First-principles data

r²SCAN gives the (11-20) surface of Al4N3P (P3m1) (6.5 Å film) an electron affinity of 3.13 eV. revPBE gives an orthorhombic ordered Mg$_{0.5}$Zn$_{0.5}$O(100) slab (Pmn2$_{1}$) (9.9 Å film) an electron affinity of 3.43 eV. PBE+D4 predicts that a tetragonal ordered InAs$_{0.6}$Sb$_{0.4}$(100) slab (I$\bar{4}$m2) (6.7 Å film) has an electron affinity of 4.45 eV. GGA-PBEsol gives the (10-10) surface of wurtzite ZnS (P63mc) (6.6 Å film) an electron affinity of 3.61 eV. When ZnS (phase not stated) is measured, the electron affinity is 3.82 eV (300 K). r²SCAN predicts that the (110) surface of TlBi (F-43m) (4.8 Å film) has an electron affinity of 3.90 eV. GGA-PBEsol predicts that a rhombohedral ordered In$_{0.4}$Ga$_{0.4}$Al$_{0.2}$P(11$\bar{2}$0) slab (R3m) (6.0 Å film) has an electron affinity of 4.90 eV. LDA gives a two-dimensional crystal of monoclinic ordered WS$_{1.5}$Se$_{0.5}$ (Cm) (3 layers) (remark: doubtful) an electron affinity of 3.83 eV. GGA-PBE predicts that a (11$\bar{2}$0) surface slab of Ga$_{2}$AlP$_{2}$Sb (about 8 Å thick (on the ordered crystal's own axes), with Bi for the outermost Sb) has an electron affinity of 3.75 eV. HSE06@PBE predicts that the (11-20) surface of CuPt-ordered GaAlAs2 (R3m) (10.0 Å film) has an electron affinity of 4.15 eV. GGA-PBEsol gives a trigonal AuGaTe$_{2}$(11$\bar{2}$0) slab (P3m1) (4.4 Å film) an electron affinity of 3.74 eV. PBEsol+D3(BJ) predicts that a trigonal ordered Mg$_{0.5}$Zn$_{0.5}$S$_{0.5}$Se$_{0.5}$(11$\bar{2}$0) slab (P3m1) (4.1 Å film) has an electron affinity of 3.22 eV. PBE0@PBE gives a two-dimensional crystal of monoclinic GaTe (1 layer) an electron affinity of 2.94 eV. SCAN gives a rock-salt YN(001) slab (Fm$\bar{3}$m) (7.3 Å film) an electron affinity of 2.59 eV. PBE0@PBE predicts that the (100) surface of SiGe (C2/m) (12.8 Å film, hydrogen-capped) has an electron affinity of 3.09 eV. LDA gives the (11-20) surface of CdHgSe2 (P3m1) (4.3 Å film) an electron affinity of 3.95 eV. GGA-PBEsol predicts that a wurtzite BN(11$\bar{2}$0) slab (6.4 Å film) has an electron affinity of 2.98 eV. As measured, BN (cubic, F-43m) has an electron affinity of -0.3 eV. GGA-PBEsol gives a chalcopyrite MgSiAs$_{2}$(110) slab (10.5 Å film) an electron affinity of 4.31 eV. GGA-PBE gives a two-dimensional crystal of hexagonal WS$_{2}$ (P6$_{3}$/mmc) (1 layer) an electron affinity of 3.77 eV. In experiments on WS2 (R3m), the electron affinity is 3.62 eV (film, 1 layer, inverse photoemission with UPS). HSE06+D3(BJ) predicts that the (111) surface of Cs2SnI6 (Fm-3m) (20.0 Å film) has an electron affinity of 5.33 eV. LAK gives a two-dimensional crystal of rhombohedral InSbSeTe$_{2}$ (R3m) (1 layer) (remark: doubtful) an electron affinity of 4.71 eV. r²SCAN predicts that a GaN(10$\bar{1}$0) slab (11.0 Å film) has an electron affinity of 3.83 eV. Experimentally, it has an electron affinity of 4.06 eV ((10-10) face, scanning tunnelling spectroscopy in vacuum). WC predicts that the Ge$_{\mathrm{P}}$ defect in a sheet of P (1 in 32) has an electron affinity of 5.11 eV. revPBE predicts that a cubic SiS$_{2}$(001) slab (Pa$\bar{3}$) (5.7 Å film) (remark: doubtful: the cells may differ in a second way, such as a distortion that only some of them made, so their differences needn't come from the stated change) has an electron affinity of 4.59 eV. r2SCAN+D3(BJ) gives a sheet of BiSbSeTe2 (R3m) (2 layers) (remark: doubtful) an electron affinity of 4.05 eV. optB88-vdW gives a 3R-AgInO$_{2}$(11$\bar{2}$0) slab (8.2 Å film) an electron affinity of 4.74 eV. PW91 gives the (11-20) surface of alpha-GeTe (R3m) (8.3 Å film) an electron affinity of 4.07 eV. As measured, GeTe (R3m) has an electron affinity of 4.2 eV (2e+20 carriers per cm³, from Al-Al2O3-GeTe junction, tunnelling). LDA gives a two-dimensional crystal of monoclinic ordered MoTe$_{1.5}$S$_{0.5}$ (Cm) (2 layers) (remark: doubtful) an electron affinity of 4.80 eV. GGA-PBEsol gives a trigonal ordered Cd$_{0.5}$Hg$_{0.5}$Se$_{0.5}$Te$_{0.5}$(11$\bar{2}$0) slab (P3m1) (8.9 Å film) an electron affinity of 4.44 eV. PBE0@PBE predicts that the (100) surface of GeSiO4 (P-421m) (8.5 Å film) has an electron affinity of 4.36 eV. HSE06@PBE gives a sheet of Hf2ZrS4Se2 (C2/m) (1 layer) an electron affinity of 4.68 eV. GGA-PBEsol gives a monoclinic TaNO(001) slab (C2/m) (19.2 Å film) an electron affinity of 4.45 eV. GGA-PBE gives a rutile SnO$_{2}$(001) slab (4.8 Å film) an electron affinity of 5.66 eV. As measured, SnO2 (P42/mnm) has an electron affinity of 4.8 eV.